Calculated properties

compound; symmetry; system; functional; remark; result; experiment
orthorhombic ordered ScTe0.375Se0.625; Imm2; -; PET-MAD-S 1.6 (machine-learned potential); -; "vt (polycrystal) 2.754 km/s; θD from the mean sound velocity 324.7 K"; -
cubic Mo3Al2C; P4_132; Pt at the Al position (Pt_Al), 6.25% Pt; r2SCAN+SOC; doubtful: the cells may differ in a second way, such as a distortion that only some of them made, so their differences needn't come from the stated change; DOS within ~0.4 eV of EF 0.596 states/eV per atom; -
monoclinic TlBr2I; C2/m; Se at the Br position (Se_Br), 1 in 16; DFT (LDA); -; "total spin magnetic moment of the cell 0.996 Bohr magnetons; maximum local spin moment 0.231 Bohr magnetons"; -
tetragonal LiZn2GaO4; I-42m; neutral antisite Li on the Zn sublattice (Li_Zn), 32-atom cell, from the pure elements; DFT-PBEsol; -; formation energy 0.92 eV; -
hexagonal TiCrAlC; P-6m2; -; DFT-PBEsol; without LO-TO splitting; highest optical phonon frequency at Γ 710 cm^-1; -
α-zinc orthovanadate; -; Fe at the Zn position (Fe_Zn) (site 1 of 2), 1 in 6; DFT-HSE06; -; "calculated largest gap near EF 2.567 eV; calculated E_LUMO − E_HOMO 2.567 eV; total spin magnetic moment of the cell 4 Bohr magnetons; maximum local spin moment 3.554 Bohr magnetons"; undoped Zn3V2O8 (Cmce): band gap 2.96 eV (powder, UV-vis absorption edge with integrating sphere)
RbK3Au2P2; Pm; neutral P vacancy (site 1 of 2), 32-atom cell; DFT-r2SCAN; doubtful: the moment doesn't fit the electron count, so bands are partly filled on this k-mesh; "total spin magnetic moment of the cell 0.793 Bohr magnetons; maximum local spin moment 0.038 Bohr magnetons"; -
cubic Y2CoZn; Fm-3m; neutral antisite Co on the Zn sublattice (Co_Zn), 32-atom cell; DFT-r2SCAN; -; "mean outward relaxation of the nearest neighbours around the defect -0.061 Å; max. displacement of host atoms 0.061 Å"; -